Simulation summary

DFT-PBE run on WCoGe in P-62m finished: net magnetic moment μ = 0.3 μ_B/atom
DFT-PBEsol run on NdSb in I4/mmm, +1.5% shear strain between [100] and [001] finished: net magnetic moment μ = 0.0 μ_B/atom; vs lab value: unstrained NdSb (Fm-3m): saturation moment per atom 1.405 μB (single crystal, in a saturating field, 1.8 K, high-field magnetization)
PBE+U run on CoVS2Br2, nanosheet, biaxial in-plane strain ε = +2.25% finished: net magnetic moment μ = 0.3 μ_B/atom
DFT-PBE run on IrMoO4 in Cmmm, orthorhombic (remark: not the ground state) finished: net magnetic moment μ = 0.2 μ_B/atom
PBE+U run on Fe2O3 in R-3c, rhombohedral, biaxial ε∥ = -4.5%, (0001) plane finished: net magnetic moment μ = 1.0 μ_B/atom; vs lab value: unstrained Fe2O3 (γ, Fd-3m): saturation moment per atom 0.49 μB (approximate)
DFT (r2SCAN) run on MgCrO2 in R-3m, rhombohedral (remark: not the ground state) finished: net magnetic moment μ = 1.0 μ_B/atom
DFT (r2SCAN) run on HfVO4 in Pc finished: net magnetic moment μ = 0.2 μ_B/atom
DFT (LDA) run on TiNiAl2 in I4/mmm, tetragonal finished: net magnetic moment μ = 0.0 μ_B/atom
DFT-PBEsol run on MoFe2B4 in Immm, -0.75% uniaxial strain along [001] finished: net magnetic moment μ = 0.2 μ_B/atom
DFT-PBE run on Dy2O2Te in I4/mmm, tetragonal, lattice parameters set to Ce2O2Te values finished: net magnetic moment μ = 2.0 μ_B/atom
DFT-PBEsol run on PrBi2O4I in P4/mmm, +0.5% uniaxial strain along [100] finished: net magnetic moment μ = 0.2 μ_B/atom
rev-vdW-DF2 run on MnSnN2 in P3m1, trigonal, biaxial ε∥ = -1.5%, (0001) plane finished: net magnetic moment μ = 0.5 μ_B/atom
WC run on YFe2 in P63/mmc, hexagonal, FM state finished: net magnetic moment μ = 0.9 μ_B/atom; vs lab value: YFe2 (Fd-3m): saturation moment per atom 0.967 μB (0 K)
PBE+U run on KNaMnO3 in Cmcm finished: net magnetic moment μ = 0.0 μ_B/atom
WC run on Co5Ni in P2/m finished: net magnetic moment μ = 1.5 μ_B/atom
DFT (r2SCAN) run on CoNiMo2O8 in C2/m, monoclinic finished: net magnetic moment μ = 0.4 μ_B/atom
DFT-PBE run on CuCo3 in Cmmm finished: net magnetic moment μ = 1.2 μ_B/atom
DFT-PBE run on Fe in I4/mmm, tetragonal, biaxial ε∥ = +2%, (001) plane finished: net magnetic moment μ = 0.0 μ_B/atom; vs lab value: Fe (bct, I4/mmm): saturation moment per atom 2.2 μB (40 K, 0.8 nm film on MgO(001), Au capped, polarised neutron reflection)
DFT (r2SCAN) run on La2CoVO6 in P21/c, monoclinic finished: net magnetic moment μ = 0.4 μ_B/atom
DFT-PBEsol run on MnAs in P63/mmc, started as wurtzite (remark: not the ground state) finished: net magnetic moment μ = 1.6 μ_B/atom; vs lab value: saturation moment per atom 1.65 μB (0 K, absolute saturation)
PBE+U run on Mn2Cu3ZnF12 in Cmmm, orthorhombic finished: net magnetic moment μ = 0.7 μ_B/atom
DFT-PBE run on Ca3Pd2Ni2Bi8 in Pbam, orthorhombic finished: net magnetic moment μ = 0.0 μ_B/atom
DFT-PBE run on IrCo3 in P-6m2 finished: net magnetic moment μ = 1.3 μ_B/atom
revPBE run on MnAu2 in I4/mmm finished: net magnetic moment μ = 1.3 μ_B/atom; vs lab value: saturation moment per atom 1.16 μB (tetragonal, in a saturating field, field-induced ferromagnetic state, extrapolated to infinite field and 0 K, magnetization)
DFT (r2SCAN) run on CoAl2 in P-3m1, trigonal finished: net magnetic moment μ = 0.3 μ_B/atom
PW91 run on Pb2TiNbO6 in P4/mmm, tetragonal (remark: doubtful) finished: net magnetic moment μ = 0.0 μ_B/atom
DFT (LDA) run on Mo2MnFe in P4/mmm, tetragonal finished: net magnetic moment μ = 0.5 μ_B/atom
AM05 run on VSnS4 in Cmmm, orthorhombic, under 0.5 GPa pressure finished: net magnetic moment μ = 0.2 μ_B/atom
PBEsol+U run on VCuBr2F in P2/m, monoclinic finished: net magnetic moment μ = 0.6 μ_B/atom
DFT-PBEsol run on AgCrS2 in C2/m, monoclinic finished: net magnetic moment μ = 0.0 μ_B/atom
revTPSS run on Mn6RuPtO2 in P4/mmm finished: net magnetic moment μ = 1.9 μ_B/atom
DFT-PBEsol run on CaMn2Se3 in P-3m1, trigonal (remark: not the ground state) finished: net magnetic moment μ = 1.6 μ_B/atom